Computed values

PbMgSSe in P4/mmm / PET-OMat-S (machine-learned potential) / elastic constant C44: 22.17 GPa / Poisson's ratio (Voigt–Reuss–Hill average): 0.253 / speed of sound (longitudinal, polycrystalline): 4.079 km/s / transverse sound velocity vt of the polycrystalline aggregate: 2.345 km/s / ΘD (elastic): 266.6 K
Al₃BiO₆ in R3 / SevenNet-0 (machine-learned potential) / elastic constant C44: 70.85 GPa / Poisson's ratio (Voigt–Reuss–Hill average): 0.276 / speed of sound (longitudinal, polycrystalline): 6.561 km/s / transverse sound velocity vt of the polycrystalline aggregate: 3.649 km/s / ΘD (elastic): 558.5 K
Hf₃N₈Si₃ in P6̄ / PET-OMat-S (machine-learned potential) / elastic constant C44: 35.94 GPa / Poisson's ratio (Voigt–Reuss–Hill average): 0.372 / speed of sound (longitudinal, polycrystalline): 5.741 km/s / transverse sound velocity vt of the polycrystalline aggregate: 2.590 km/s / ΘD (elastic): 363.6 K
AsGa₂InP₂ in I4̄m2 / PET-OMat-S (machine-learned potential) / elastic constant C44: 46.92 GPa
Pt in Fm-3m / PBEsol / elastic constant C44: 83.82 GPa / Poisson's ratio (Voigt–Reuss–Hill average): 0.388 / speed of sound (longitudinal, polycrystalline): 4.174 km/s / transverse sound velocity vt of the polycrystalline aggregate: 1.784 km/s / ΘD (elastic): 243.1 K; vs lab value: C44 77 GPa (extrapolated to 0 K), Poisson's ratio 0.39 (298 K, annealed), longitudinal speed of sound 3.96 km/s (298 K), transverse speed of sound 1730 m/s (293 K), Debye temperature 240 K (compiled low-temperature limit)
CuRuTi₂ in P4/mmm / MACE-MPA-0 (machine-learned potential) / elastic constant C44: 63.86 GPa / Poisson's ratio (Voigt–Reuss–Hill average): 0.329 / speed of sound (longitudinal, polycrystalline): 5.390 km/s / transverse sound velocity vt of the polycrystalline aggregate: 2.720 km/s / ΘD (elastic): 372.9 K
CsAu3S2 in P-3m1 / MACE-MPA-0 (machine-learned potential) / elastic constant C44: 3.24 GPa / Poisson's ratio (Voigt–Reuss–Hill average): 0.360 / speed of sound (longitudinal, polycrystalline): 1.515 km/s / transverse sound velocity vt of the polycrystalline aggregate: 0.709 km/s / ΘD (elastic): 73.36 K
AsGeMgN in P3m1 / MACE-MPA-0 (machine-learned potential) / elastic constant C44: 23.03 GPa / Poisson's ratio (Voigt–Reuss–Hill average): 0.303 / speed of sound (longitudinal, polycrystalline): 5.522 km/s / transverse sound velocity vt of the polycrystalline aggregate: 2.935 km/s / ΘD (elastic): 371.2 K
B2 TiRu in Pm-3m / PW91 / elastic constant C44: 84.76 GPa / Poisson's ratio (Voigt–Reuss–Hill average): 0.287 / speed of sound (longitudinal, polycrystalline): 6.497 km/s / transverse sound velocity vt of the polycrystalline aggregate: 3.550 km/s / ΘD (elastic): 481.9 K
Pd in Fm-3m / PBE / elastic constant C44: 67.13 GPa / Poisson's ratio (Voigt–Reuss–Hill average): 0.378 / speed of sound (longitudinal, polycrystalline): 4.449 km/s / transverse sound velocity vt of the polycrystalline aggregate: 1.970 km/s / ΘD (elastic): 266.4 K; vs lab value: C44 71.7 GPa (single crystal), Poisson's ratio 0.39 (fcc, 298 K, annealed), longitudinal speed of sound 4540 m/s (fcc, 293 K), transverse speed of sound 2.005 km/s (cubic, 0 K), Debye temperature 274 K (fcc)
Li2CdPb in Fm-3m / PBEsol / elastic constant C44: 34.90 GPa / Poisson's ratio (Voigt–Reuss–Hill average): 0.286
ScAlGa2N4 in R3m / MACE-MPA-0 (machine-learned potential) / elastic constant C44: 101.4 GPa / Poisson's ratio (Voigt–Reuss–Hill average): 0.273 / speed of sound (longitudinal, polycrystalline): 8.129 km/s / transverse sound velocity vt of the polycrystalline aggregate: 4.544 km/s / ΘD (elastic): 703.1 K